DFT results

crystal	symmetry	case	measured	functional	remark	result
rutile SnO2	P42/mnm	+1.5% biaxial strain in the (100) plane	-	r2SCAN	-	strain energy Es 4.828 meV per atom; mean in-plane stress σ∥ (positive = tensile) 4.245 GPa
ZrAuAl	P6_3/mmc, #194	uniaxial strain ε = -1.5% along [11-20]	-	PBEsol	-	frequency of the lowest Γ-point optical mode (negative values denote imaginary frequencies) -85.25 1/cm
B3 ZnO	-	-	ZnO (P63mc): volume 11.90 Å³/atom (293 K, diffraction)	rigid-ion Morse (force field)	-	average volume per atom 11.7 Å³/atom
Pb6SnS7	R-3m, #166	-	-	SOGGA11	doubtful: it includes the strain energy of another functional's geometry	formation enthalpy -0.42 eV per atom
stannite-type Ag2ZnSnS4	-	+0.5% (110) biaxial strain	-	PBEsol	-	strain energy Es 0.357 meV per atom; mean in-plane stress σ∥ (positive = tensile) 0.515 GPa
LiAl3	Cmmm, #65	keeping the ZnAl3 lattice	-	PBEsol	-	intrinsic resistivity at 300 K 5.0 μΩ·cm
Ti2ZnSn	P4/mmm, #123	-	-	PBEsol	-	frequency of the lowest Γ-point optical mode (negative values denote imaginary frequencies) 102.2 1/cm; phonon-limited in-plane resistivity ρab at 300 K 35.14 μΩ·cm; 300 K lattice-scattering resistivity along c 59.47 μΩ·cm; total EPC strength λ 0.467; electron mean free path (EMFP) at 300 K 3.127 nm
CsNaPdH2	I4mm, #107	+1.5% (001) biaxial strain, out-of-plane dimension fixed	-	HSE06	-	theoretical bandgap 0.86 eV
ordered InSe0.75S0.25	R3m, #160	+1% strain along the [11-20] axis, no transverse cell relaxation	-	RS-DDH	-	theoretical bandgap 1.22 eV
AuPd	Pmmn, #59	-	-	PET-OMAD-S (machine-learned potential)	without LO-TO splitting	top zone-centre optical mode 194 1/cm
Cs2Rb2BeP2	R-3m, #166	-	-	r2SCAN	-	static dielectric constant 8.6
ordered CuGaSe1.5Te0.5	C2, #5	-	-	HSE06	-	min. Ga–1NN distance 2.436 Å; first-shell Ga bond distance (max.) 2.602 Å
hexagonal diamond Si	P6_3/mmc, #194	+0.75% (0001) biaxial strain	unstrained Si (Fd-3m): density 2.33 g/cm³ (bulk); unstrained Si (δ, hP4, P63/mmc): a = 3.8, c = 6.28 Å (metastable, decompressed from β-Si)	r2SCAN	-	lattice constant a 3.858 Å; c-axis length 6.322 Å; density 2.289 g cm⁻³; average distance from each atom to its closest neighbor 2.363 Å; min. Si–1NN distance 2.363 Å; first-shell Si bond distance (max.) 2.371 Å
Ta3P5	Cmcm, #63	+3% (010) biaxial strain	-	HISS+SOC	-	average volume per atom 19.3 Å³/atom
CsNaOsO4	I-4	-1.5% biaxial strain in the (100) plane, other dimensions held	-	r2SCAN	without LO-TO splitting	top zone-centre optical mode 901 1/cm
MoCdInF6	P312	-	-	r2SCAN	-	mh* (harmonic average over directions) 2.799 m_0; largest local spin magnetic moment μ_spin 1.992 μ_B